β-MnO2 (P42/mnm) was studied in r2SCAN, where its theoretical band gap equals 0.2 eV. In the lab, it shows a band gap of 0.26 eV (powder).

hexagonal AsNbS4 (No. 187) was studied in PBEsol, where its theoretical band gap equals 0.0 eV.

rhombohedral Ba2BiTaO6 (No. 148) was studied in vdW-DF-C09, where its theoretical band gap equals 2.5 eV. Experiment gives Ba2BiTaO6 (R-3) a band gap of 3.2 eV (film, 40 nm, optical absorption).

tetragonal ordered PbZr0.5Ti0.5O3 (No. 107) was studied in revPBE, where its theoretical band gap equals 2.3 eV.

monoclinic Zr6CAs5 (No. 12) was studied in PBE, where its theoretical band gap equals 0.0 eV.

Within PBE, orthorhombic Mg5ZnSe6 (No. 65) is found to have a theoretical band gap of 0.7 eV.

rhombohedral NaNbO3 (No. 160) was studied in LDA, where its theoretical band gap equals 2.3 eV. Experimentally, NaNbO3 (Pbcm) has a band gap of 3.4 eV (approximate typical value).

trigonal TiAsCl (No. 156) (-0.5% (0001) biaxial strain) was studied in GW (G0W0@PBEsol), where its theoretical band gap equals 0.6 eV.

Within GLLB-SC, monoclinic CuGaSSe (No. 9) (P = 2 GPa) is found to have a theoretical band gap of 1.7 eV. As measured, CuGaSSe (I-42d) at ambient pressure has a band gap of 2.08 eV (experimental value quoted from Samanta).

Sn2GeSiO8 (P2/m) (-3% biaxial strain in the (001) plane, other dimensions held) was studied in HSE06, where its theoretical band gap equals 4.3 eV.

wurtzite Si0.5Ge0.5 was studied in optB88-vdW, where its theoretical band gap equals 0.5 eV. Experiment gives Si0.5Ge0.5 (alloy, amorphous) an optical gap of 1.43 eV (film, hydrogenated a-Si,Ge:H, about 50 at.% Ge, magnetron sputtered, Tauc plot).

Within r2SCAN, monoclinic PtPdNi2 (No. 12) (uniaxial strain ∥ [100]: +2%) is found to have a theoretical band gap of 0.0 eV.